monoclinic Ta6S: theory against experiment

Volume. Calculations give 17.51 Å³/atom with r²SCAN. In the lab it is 17.44 Å³/atom (diffraction).

Density. Calculations give 15.14 g/cm³ with r²SCAN. Measurements give 15.18 g/cm³ (X-ray density) and 15.21 g/cm³ (directly measured density).